Simulation summary

monoclinic TaHf2Mo3Al2 [C2]
functional: PBEsol
calculated band gap: 0.00 eV

trigonal Mo3SnS7Se [P3m1]
functional: vdW-DF-cx
calculated band gap: 0.00 eV

cubic NbPtIn [F-43m]
functional: HSE06
calculated band gap: 1.04 eV

rhombohedral H6O2ICl [R3m], (0001) plane strained biaxially by -3%
functional: r2SCAN+D3(BJ)
calculated band gap: 5.03 eV

trigonal Cs2O [P-3m1]
functional: HSE06
calculated band gap: 2.12 eV
experiment: Cs2O (R-3m): band gap = 2.0 eV (approximate)

orthorhombic MoPt2 [Immm], uniaxial [010] strain of -2%
functional: HSE06
calculated band gap: 0.00 eV

tetragonal YBiO2I2 [P4mm], (001) biaxial strain, ε∥ = +3%, ε⊥ = 0
functional: GW (G₀W₀@r2SCAN)
calculated band gap: 2.98 eV

cubic NiZrF6 [Fm-3m]
functional: PBE0-1/3
calculated band gap: 9.03 eV

tetragonal Ta3Tl [P4/mmm], pressurized to 3 GPa
functional: GW (G₀W₀@PBEsol)
calculated band gap: 0.00 eV

orthorhombic AlPS4 [I222]
functional: RS-DDH
calculated band gap: 4.20 eV

C2GeSi7 [R3m]
functional: r2SCAN
calculated band gap: 0.00 eV

monoclinic CaZn3Se4 [Pm]
functional: HSE06
calculated band gap: 2.36 eV

hcp Ru [P63/mmc], +1.5% uniaxial strain along [11-20]
functional: PBEsol
calculated band gap: 0.00 eV
experiment: unstrained Ru (P63/mmc): band gap = 0 eV (a metal, no gap)

CaC2 [P42/mnm]
functional: B1WC
calculated band gap: 3.09 eV

rhombohedral Ir2O3 [R-3c]
functional: HSE06
calculated band gap: 2.62 eV

tetragonal ZrTiNi [P4/nmm], in the unit cell of ZrTiPd
functional: HSE06
calculated band gap: 0.00 eV